{"formula": "NbWS2Te2", "sg": "P3m1", "xc": "rev-vdW-DF2", "cell volume per atom [Å³/atom]": 23.0}
{"formula": "K2SrI4", "sg": "C2/m", "xc": "r2SCAN", "cell volume per atom [Å³/atom]": 47.2}
{"formula": "Na2PdC2", "sg": "P-3m1", "xc": "HSE06", "cell volume per atom [Å³/atom]": 18.3}
{"formula": "BaNiPF", "sg": "P4/nmm", "case": "-0.8% (001) biaxial strain", "xc": "PBEsol", "cell volume per atom [Å³/atom]": 18.0}
{"formula": "FeCoAl2", "sg": "Fm-3m", "case": "pressurized to 5 GPa", "xc": "HSE06", "cell volume per atom [Å³/atom]": 11.0}
{"formula": "Si", "sg": "Ia-3", "case": "at 3 GPa", "xc": "SCC-DFTB (tight binding)", "cell volume per atom [Å³/atom]": 18.0, "measured": "Si (Ia-3) at ambient pressure: volume = 18.26 Å³/atom (diffraction)"}
{"formula": "chalcopyrite magnesium silicon arsenide", "xc": "r2SCAN", "cell volume per atom [Å³/atom]": 23.4}
{"formula": "CsRbAu2O4", "sg": "Amm2", "case": "at 3 GPa", "xc": "optPBE-vdW", "remark": "doubtful: it relaxed to a cell whose proportions differ from the given one's by over 8%", "cell volume per atom [Å³/atom]": 20.2}
{"formula": "Sb2STe2", "sg": "C2/m", "xc": "rVV10", "cell volume per atom [Å³/atom]": 31.0}
{"formula": "Ca2ZrSnN4", "sg": "P2/m", "case": "pressurized to 6 GPa", "xc": "HSE12s", "cell volume per atom [Å³/atom]": 12.6}
{"formula": "Rb2Au6SiGe", "sg": "R3m", "xc": "PBE0", "cell volume per atom [Å³/atom]": 24.3}
{"formula": "SrCu2O2", "sg": "I41/amd", "case": "-1% uniaxial strain along [001]", "xc": "PET-OMAD-S (machine-learned potential)", "cell volume per atom [Å³/atom]": 14.3}